Calculated properties

According to LDA, an atomically thin sheet of BiSb3S6 has a theoretical minimum direct band gap of 1.061 eV.

At the PBE level, Ga3PAs2 [P63mc] (-0.8% equibiaxial strain in (10-10)) shows a theoretical minimum direct band gap of 0.549 eV.

According to r²SCAN, GeSi7 [Amm2] (uniaxial strain ∥ [001]: +0.5%) has a theoretical minimum direct band gap of 0.874 eV.

At the GLLB-SC level, Ge3Si3N8 [R-3m] ((0001)-plane biaxial strain: +1.5%, cell clamped out of plane) shows a theoretical minimum direct band gap of 3.221 eV.

At the PW91 level, Pb2TiSnO6 [Fm-3m] shows a theoretical minimum direct band gap of 2.474 eV.

At the GW (G0W0@PBE) level, K2PdC2 [P-3m1] shows a theoretical minimum direct band gap of 2.098 eV. In the lab, K2PdC2 (P-3m1) shows a smallest direct gap of 2.55 eV (powder, diffuse reflectance).

At the GW (G0W0@PBEsol) level, cubic BaTiO3 [Pm-3m] (+2% biaxial strain in the (111) plane) shows a theoretical minimum direct band gap of 2.982 eV. As measured, unstrained BaTiO3 (Pm-3m) has a band gap of 3.41 eV (thermal gap from high-temperature equilibrium conductivity (above 600 C), conductivity minimum vs PO2).

According to HSE06@PBE, Ga6P5As [Pmm2] (-0.8% biaxial strain in the (100) plane) has a theoretical minimum direct band gap of 2.183 eV.